Computed values

r²SCAN+rVV10 with HSE06 band edges gives Fm-3m ScN(100) on P-3m1 CaMg2N2(0001) a valence band lineup (ScN measured from CaMg2N2) of 0.127 eV and a conduction band lineup (ScN measured from CaMg2N2) of -2.26 eV.
r²SCAN+rVV10 predicts that PtSeTe on PtSSe has an interlayer adhesion energy of 14.9 meV Å⁻², an interlayer spacing of 3.63 Å and an interface dipole energy of -0.138 eV.
r²SCAN+rVV10 with HSE06 band edges gives cubic NaCl(100)/hexagonal MnTe(10-10), coincidence cell 2 a valence band lineup (NaCl measured from MnTe) of -2.34 eV and a conduction band lineup (NaCl measured from MnTe) of 3.28 eV.
r²SCAN predicts that rhombohedral Hf3N [R-3m] has a formation enthalpy of -0.97 eV atom⁻¹.
r²SCAN+rVV10 predicts that orthorhombic TaNi3(100) on top of cubic AlSb(111)B, coincidence cell 3 (remark: this method failed a lab check: work of separation) has a work of interfacial separation of 2.64 J m-2.
HSE06 gives orthorhombic SrPbO3 [Pnma] a computed minimum direct band gap of 1.38 eV. Experiment gives SrPbO3 (Pnma) a band gap of 1.76 eV (optical).
HSE06 + SOC gives the Al0.0625Ga0.9375As0.5625Sb0.4375/In0.4375Al0.1875Ga0.375As0.75Sb0.25 heterojunction, (001) orientation, at the in-plane lattice constant of InP a conduction band lineup (In0.4375Al0.1875Ga0.375As0.75Sb0.25 measured from Al0.0625Ga0.9375As0.5625Sb0.4375) of -0.226 eV, a valence band lineup (Al0.0625Ga0.9375As0.5625Sb0.4375 measured from In0.4375Al0.1875Ga0.375As0.75Sb0.25) of 0.124 eV, a computed bandgap of Al0.0625Ga0.9375As0.5625Sb0.4375 of 0.764 eV and a computed bandgap of In0.4375Al0.1875Ga0.375As0.75Sb0.25 of 0.663 eV.
r²SCAN+rVV10 gives tetragonal Ag2ZnSnS4(001) on top of tetragonal InGaP2(001) [zincblende (100)] a work of interfacial separation of 1.40 J m-2, a shortest nearest-neighbor distance across the interface of 2.41 Å and an interface dipole potential of -0.180 eV.
r²SCAN+rVV10 predicts that hexagonal Cr2AlC(0001) on top of cubic Bi4Ge3O12(100) has a shortest nearest-neighbor distance across the interface of 1.80 Å and an interface dipole potential of -0.427 eV.
r²SCAN predicts that Zr6Re6AlSi5 [P-62c] has a theoretical density of 10.44 g/cm³, an E_hull (compound itself excluded from the hull) of 24 meV per atom, a cohesive energy of 6.67 eV atom⁻¹ and a density of states at the Fermi level of 0.39 per eV per atom.
r²SCAN+rVV10 gives 4H SiC(10-10) on top of rhombohedral CuGaO2(11-20) a work of interfacial separation of 2.50 J m-2, a shortest nearest-neighbor distance across the interface of 1.64 Å and an interface dipole potential of 0.274 eV.
r²SCAN gives tetragonal Ca3ZnZr2Ti2O12 [P42/n] a bulk modulus B_0 of 186 GPa.